Simulation summary

B2 TiRu; PET-MAD (a learned potential that was trained on r2SCAN), at its own relaxed structure and not DFT's; formation energy -0.85 eV per atom; vs expt.: formation enthalpy = -154 kJ/mol (calorimetry)
Fe2P [P-62m]; revTPSS; spin moment per Fe atom 2.19 μ_B; vs expt.: ordered moment = 0.92 μB (single crystal, for Fe, 77 K, polarized neutron diffraction at liquid-nitrogen temperature)
Heusler Mn2VGa; DFT (PBE); formation energy -0.21 eV per atom
hexagonal La2O3 [P-3m1]; BLYP; isotropic modulus of rigidity 30.9 GPa; isotropic Young's modulus 84.6 GPa; ν_iso 0.368; elastic tensor component C11 184 GPa; elastic tensor component C12 109 GPa; elastic tensor component C13 71.0 GPa
CoTiO3 [R-3], on the r2SCAN+D3 structure; HSE06 hybrid DFT (remark: on the structure from r²SCAN+D3); electronic part of the relative permittivity (ε_el) 5.27; vs expt.: electronic permittivity = 4.08 (ilmenite, single crystal, along c, 300 K, far-infrared reflectivity fit)
spinel CoCr2O4 [Fd-3m]; r2SCAN+rVV10; mean atomic volume 10.2 Å³ per atom; vs expt.: volume = 10.34 Å³/atom (diffraction)
orthorhombic perovskite CaZrO3; HSE06+D3; theoretical energy gap 5.74 eV
eitelite Na2Mg(CO3)2, on the r2SCAN structure; RPA (remark: Reuss's bound; on PBEsol's orbitals, and not r²SCAN's; only a stand-in for this quantity); incompressibility 71 GPa; vs expt.: bulk modulus = 68.6 GPa (single crystal, synchrotron single-crystal XRD in a diamond-anvil cell)
spinel ZnGa2O4 [Fd-3m]; PBE+D3; mean atomic volume 10.6 Å³ per atom
wurtzite GaN; SCAN (remark: without LO-TO splitting); ω_max(Γ) 689 cm^-1; vs expt.: highest zone-centre phonon = 692 cm⁻¹ (300 K, inelastic x-ray scattering)
yellow-phase CsSnI3; r2SCANh; lattice parameter a 10.590 angstrom; lattice parameter b 4.769 angstrom; c lattice constant 17.936 angstrom; vs expt.: a = 10.35, b = 4.763, c = 17.684 Å (300 K, X-ray diffraction, on the paper's own axes)
Cu [Fm-3m]; HSEsol; elastic tensor component C33 182 GPa; elastic tensor component C44 90.1 GPa; elastic tensor component C66 90.1 GPa; vs expt.: C44 = 75 GPa (single crystal, 300 K), C66 = 75.2 GPa (single crystal)
KBO2 [R-3c]; LAK; formation energy -2.48 eV per atom; vs expt.: formation enthalpy = -994.96 kJ/mol (298 K)
Mg3Al2Si3O12 [Ia-3d]; AM05 (remark: without LO-TO splitting); ω_max(Γ) 1040 cm^-1
chalcopyrite CuGaSe2; vdW-DF2; mean atomic volume 25.1 Å³ per atom; vs expt.: volume = 21.76 Å³/atom (293 K, diffraction)
hercynite (FeAl2O4); r2SCANh; theoretical energy gap 2.47 eV